Simulation summary

crystal	symmetry	system	functional	remark	result	experiment
Fe3Pt2Ni3	P-4m2	-	GGA-PBEsol	-	density of states within about 0.4 eV of the Fermi level 0.984 states/eV per atom; spin polarisation near the Fermi level -49.32 %; largest spin moment on one atom 2.847 μB	-
YScIn₂AlN₅	Imm2	-	GGA-PBE	doubtful	hole mass (harmonic mean over directions) 0.511 m_e	-
ThCr2Si2-type BaRh₂As₂	-	Si replacing As, 1 of 10 replaced	GGA-PBEsol	-	substitution energy -0.12 eV	-
In5P3Sb2	Imm2	(100) surface, 6.5 Å film	r²SCAN	-	electron affinity 4.41 eV	-
(100)-oriented Mg₃ZnO₄ surface	I4/mmm	8.5 Å thick layer	HSE06@PBE	-	calculated band gap 4.02 eV	-
AgAuO	Cmme	neutral O vacancy, supercell size: 24 atoms	RPBE	-	calculated widest gap near the Fermi level 0.973 eV; calculated gap between filled and empty levels 0.973 eV	-
WMoTe₄	Pm	-	PBE+D3(BJ)	-	volume 24.5 Å³ per atom	-
FePCl	Pmn2₁	-	GGA-PBE	-	lattice constant a 3.301 Å; lattice constant b 5.172 Å; lattice constant c 5.443 Å	-
ZrTaSe₂Te₂	P2/m	neutral antisite Zr on the Se sublattice, 24-atom simulation cell, with respect to the elemental phases	GGA-PBEsol	-	defect formation energy 1.76 eV	-
(112̄0)-oriented TaNbC₂ surface	P6̄m2	4.5 Å thick layer	r²SCAN	-	work function 3.95 eV	-
Sc₄AlGaN₆	Cm	-	mBJ	-	hole mass (harmonic mean over directions) 0.513 m_e	-
ZrSnTe	P4/nmm	neutral Sn vacancy, 24-atom simulation cell, with respect to the elemental phases	PET-MAD-S 1.6 (machine-learned potential)	-	defect formation energy 0.97 eV	-
(101̄0)-oriented SnGe surface	P3̄m1	H-terminated 11.1 Å slab	GGA-PBE	-	work function 4.45 eV	-
(100)-oriented PdSe₂ surface	Pa3̄	6.2 Å thick layer	GGA-PBE	-	work function 5.11 eV	PdSe2 (puckered pentagonal layered, Pbca): work function 4.88 eV (film, 20 layers, Kelvin probe force microscopy)
(101̄1)-oriented Rb₂O surface	R3̄m	7.3 Å thick layer	GGA-PBE	-	mean distance to the nearest neighbour 2.678 Å; distance between the film's outermost nuclei 5.830 Å; shortest distance between two atoms 2.662 Å	-
GaLuO₃	Cm	-	optB88-vdW	-	calculated widest gap near the Fermi level 2.000 eV; calculated gap between filled and empty levels 2.000 eV	-
(112̄0)-oriented HfZrCN surface	R3m	9.8 Å thick layer	MACE-MPA-0 (machine-learned potential)	-	surface energy 2.84 J/m²	-
HfSiO4	Cmmm	(010) surface, 6.6 Å film	GGA-PBEsol	-	ionization potential 7.32 eV	-
CdMnTe2	P-3m1	(10-10) surface, 7.3 Å film	GGA-PBE	not the ground state	mean distance to the nearest neighbour 2.861 Å; distance between the film's outermost nuclei 6.101 Å; shortest distance between two atoms 2.836 Å	-
(001)-oriented Sr₂CuO₃ surface	Immm	12.7 Å thick layer	GGA-PBE	-	work function 2.19 eV	-
GeSi₂N₄	Pm	-	RPBE	-	calculated widest gap near the Fermi level 3.700 eV; calculated gap between filled and empty levels 3.700 eV	-
3R-MoSSe	R3m	-	DFT-LDA	-	volume 18.1 Å³ per atom	-
Hf2Zr2Te5Se3	-	sheet	GGA-PBEsol	-	mean distance to the nearest neighbour 2.741 Å; height between the outermost atoms 3.748 Å; lattice constant a 3.794 Å; lattice constant b 13.28 Å; mean distance from Te to its 3 nearest neighbours 2.876 Å	-
V₂AlO₄	I4₁/amd	neutral vanadium vacancy, 28-atom simulation cell, with respect to the elemental phases	GGA-PBEsol	doubtful: it includes the strain energy of another functional's geometry	defect formation energy 1.82 eV	-